When a (010) slab of monoclinic ordered PbSe0.5Te0.5 (space group C2/m, #12) (4.4 Å thick) is calculated with HSE, the computed band gap is 1.91 eV. Measurements on bulk PbSe0.5Te0.5 (alloy, Fm-3m) find a band gap of 0.3 eV (300 K, optical gap).
We ran HSE12s on the (010) surface of Zr2ZnAl (space group Amm2) (5.0 Å film) and found that its computed band gap is 0.00 eV.
We ran r²SCAN on SnGeSi5C (space group I-4) and found that its computed band gap is 0.70 eV.
We ran HSE on a (10-10) slab of hexagonal GaAu2Mg (space group P6_3/mmc, #194) (11.4 Å thick) and found that its computed band gap is 0.00 eV.
When a (110) slab of tetragonal RuCr3 (space group P4/mmm, #123) (6.0 Å thick) is calculated with PBEsol+DMFT, the computed band gap is 0.00 eV. As measured, bulk RuCr3 (Cr3Si type, Pm-3n) has a band gap of 0 eV (a metal, no gap).
When a (001) slab of monoclinic Ti2CoS4 (space group C2/m, #12) (15.3 Å thick) is calculated with HSE, the computed band gap is 0.00 eV.
When VW3B8 (space group P6/mmm) is calculated with HSE, the computed band gap is 0.00 eV.
When a (010) film of Ta3Mo2Rh (about 13 Å thick ({110} on the underlying cubic axes)) is calculated with HSE, the computed band gap is 0.00 eV.
When monoclinic Nb16TiTa (space group C2/m, #12) is calculated with GGA-PBEsol, the computed band gap is 0.00 eV.
When a (11-20) slab of rhombohedral BiSnIn2Au2 (space group R3m, #160) (6.9 Å thick) is calculated with HSEsol, the computed band gap is 0.00 eV.
We ran GGA-PBEsol on a (11-20) slab of rhombohedral GaTi6C (space group R-3, #148) (7.7 Å thick) and found that its computed band gap is 0.00 eV.
When a (101) slab of tetragonal CuZr4Sc (space group P4/mmm, #123) (12.3 Å thick) is calculated with HSE, the computed band gap is 0.00 eV.
When a (100) slab of tetragonal NiCaPN (space group P4/nmm, #129) (7.2 Å thick) is calculated with HSE, the computed band gap is 0.00 eV.
When the (010) surface of Ir5RhAl6 (space group Cmmm) (12.7 Å film) is calculated with r²SCAN, the computed band gap is 0.00 eV.
When a (100) slab of tetragonal CuSrSF (space group P4/nmm, #129) (13.6 Å thick) is calculated with SG4, the computed band gap is 1.55 eV. Experiment gives bulk CuSrSF (P4/nmm) a band gap of 3.1 eV.
When a (11-20) slab of rhombohedral NiF3 (space group R-3, #148) (4.8 Å thick) is calculated with r²SCAN, the computed band gap is 0.68 eV.
We ran HSE on hexagonal NiIr3 (space group P-6m2, #187) and found that its computed band gap is 0.00 eV.
We ran HSE on a (111) slab of cubic Bi2Mg6N (space group Fm-3m, #225) (20.8 Å thick) and found that its computed band gap is 0.00 eV.
When In (space group Im-3m) is calculated with r²SCAN, the computed band gap is 0.00 eV. When In (I4/mmm) is measured, the band gap is 0 eV (a metal, no gap).
We ran HSE on a (001) slab of monoclinic Al2V5 (space group C2/m, #12) (13.2 Å thick) and found that its computed band gap is 0.00 eV.
When a sheet of IrSnS4 (space group P2/m) (1 layer) is calculated with optB88-vdW (remark: doubtful: the cells may differ in a second way, such as a distortion that only some of them made, so their differences needn't come from the stated change), the computed band gap is 0.00 eV.
We ran r²SCAN on the (11-20) surface of AgCu (space group R-3m) (4.1 Å film) and found that its computed band gap is 0.00 eV.
When palmierite-type Nb2Ba3O8 (space group R-3m, #166) is calculated with GGA-PBEsol, the computed band gap is 4.55 eV.
When a film, in (010) orientation, of Ir2CaB2 (~9 Å thick, outermost Ca replaced by Mg) is calculated with HSE, the computed band gap is 0.00 eV.
We ran r²SCAN on a (100) slab of tetragonal GaCo4Mn3 (space group I4/mmm, #139) (9.9 Å thick) and found that its computed band gap is 0.00 eV.
When a (010) slab of orthorhombic CoPTe (space group Pca2_1, #29) (11.6 Å thick) is calculated with r²SCAN, the computed band gap is 0.52 eV.
We ran GGA-PBEsol on the (100) surface of RbO8 (space group C2/m) (7.0 Å film) and found that its computed band gap is 0.00 eV.
When A15 Ti3Ir (space group Pm-3n) is calculated with GGA-PBEsol, the computed band gap is 0.00 eV. In experiments on Ti3Ir (Pm-3n), the band gap is 0 eV (A15, a metal, no gap).
We ran HSE on a film, in (110) orientation, of In3PtY4 (~10 Å thick, indexed on the ordered crystal's axes) and found that its computed band gap is 0.00 eV.
We ran GGA-PBEsol on a (100) slab of tetragonal Ta4HfSi3 (space group I4/mcm, #140) (10.0 Å thick) and found that its computed band gap is 0.00 eV.
When a (110) film of Ta2AuAl (about 8 Å thick, with Sn for the outermost Al) is calculated with HSE, the computed band gap is 0.00 eV.
When a (11-20) slab of rhombohedral Zn4HgSeTe4 (space group R3m, #160) (6.4 Å thick) is calculated with HISS, the computed band gap is 2.58 eV.